{"compound": "ScPtNi2", "space_group": "P4/mmm, #123", "system": "at 10 GPa", "method": "MS-B86bl", "calculated band gap [eV]": 0.00}
{"compound": "MgPb2SSe2", "space_group": "Cmc21, #36", "method": "HISS", "calculated smallest direct gap [eV]": 1.942, "hole mass (harmonic mean over directions) [m_e]": 0.286}
{"compound": "ZrNiSi2", "space_group": "P4mm, #99", "method": "DFT (PBEsol)", "bulk modulus [GPa]": 124}
{"compound": "VFe3Se4", "space_group": "P-43m, #215", "method": "HSE06 hybrid DFT", "remark": "doubtful", "net moment [μB/atom]": 1.12}
{"compound": "Nb3Ga2", "space_group": "P4/mbm, #127", "method": "MACE-MPA-0 (machine-learned potential)", "remark": "without LO-TO splitting", "top optical phonon [cm-1]": 274}
{"compound": "Rb2BiOF5", "space_group": "I4mm, #107", "method": "TASK", "mean electron mass [m_e]": 2.00}
{"compound": "PtIn2", "space_group": "Fm-3m", "system": "+2.25% uniaxial strain along [110]", "method": "MACE-MPA-0 (machine-learned potential)", "energy relative to the unstrained cell [meV/atom]": 2.842, "uniaxial stress, positive in tension [GPa]": 1.819}
{"compound": "PbSnTe2", "space_group": "R3m, #160", "system": "uniaxially strained by -2.4% along [1-100]", "method": "optB88-vdW", "energy relative to the unstrained cell [meV/atom]": 2.236, "uniaxial stress, positive in tension [GPa]": -0.835}
{"compound": "TiPt2S5Se", "space_group": "P3m1, #156", "method": "HISS", "calculated band gap [eV]": 0.92}
{"compound": "Ag2CuAl3", "space_group": "P-3m1, #164", "method": "HSE06 hybrid DFT", "calculated band gap [eV]": 0.00}
{"compound": "BaCaC4N4S4", "space_group": "C2, #5", "method": "DFT (PBEsol)", "bulk modulus [GPa]": 24}
{"compound": "MgMoCu2", "space_group": "P4/mmm, #123", "method": "PET-OMat-S (machine-learned potential)", "bulk modulus [GPa]": 116}
{"compound": "RuAgZnSn", "space_group": "F-43m, #216", "method": "HSE06 hybrid DFT", "volume [Å³/atom]": 16.2}
{"compound": "Ti4ZnInO2", "space_group": "P-6m2, #187", "method": "DFT (PBEsol)", "remark": "without LO-TO splitting", "top optical phonon [cm-1]": 497}
{"compound": "AlPd2Cu", "space_group": "Fm-3m", "method": "RPA@r²SCAN", "energy of formation [eV/atom]": -0.65}
{"compound": "Bi3SbSe6", "space_group": "Pm", "method": "SCAN+rVV10", "mean electron mass [m_e]": 0.13}
{"compound": "BeZn3S2Se2", "space_group": "Amm2, #38", "method": "PET-OMat-S+D3(BJ) (machine-learned potential)", "energy of formation [eV/atom]": -0.78}
{"compound": "CdHe2TiF6", "space_group": "Fm-3m, #225", "method": "DFT (PBEsol)", "bulk modulus [GPa]": 77}
{"compound": "GeTiO4", "space_group": "P21/c, #14", "method": "r2SCAN meta-GGA", "remark": "without LO-TO splitting", "top optical phonon [cm-1]": 822}
{"compound": "Sc2CH2", "space_group": "P-3m1", "method": "r2SCAN meta-GGA", "lowest optical phonon at the zone centre (negative if imaginary) [cm⁻¹]": 215.1}
{"compound": "KCuC2", "space_group": "P4/mmm", "method": "MACE-MPA-0 (machine-learned potential)", "bulk modulus [GPa]": 39}
{"compound": "chalcopyrite AgGaS2", "system": "biaxially strained by +3% in the (110) plane", "method": "HSE06 hybrid DFT", "remark": "without LO-TO splitting", "top optical phonon [cm-1]": 349, "observed": "unstrained AgGaS2 (I-42d): highest zone-centre phonon = 368 cm⁻¹ (a transverse E mode)"}
{"compound": "Pb5Si2C", "space_group": "Cmm2, #35", "method": "HSE06 hybrid DFT", "remark": "without LO-TO splitting", "top optical phonon [cm-1]": 951}
{"compound": "Cu2HgGeS3Te", "space_group": "Cm, #8", "method": "r2SCAN meta-GGA", "energy of formation [eV/atom]": -0.31}